First-principles data

With DFT-PBEsol, we obtain for B2 TiZn (Pm$\bar{3}$m, cubic) (+0.8% biaxial strain in the (001) plane) (remark: without LO-TO splitting) a highest zone-center phonon of 230 cm⁻¹.

Calculations on a sheet of SiSe$_{2}$ with DFT-r2SCAN yield an ionization energy of 6.0 eV.

With PET-OMat-S (machine-learned potential), we obtain for trigonal Fe$_{2}$Ni (P$\bar{3}$m1, trigonal) (+1% biaxial strain in the (0001) plane) an energy relative to the unstrained cell of 2.217 meV/atom and a mean in-plane stress, positive in tension of 3.026 GPa.

Calculations on hexagonal CrNiAs (P$\bar{6}$2m, hexagonal) (-2.4% biaxial strain in the (0001) plane) with DFT-PBE yield a volume of 13 Å³ per atom. Experiment gives unstrained CrNiAs (P-62m) a volume of 13.09 Å³/atom (diffraction).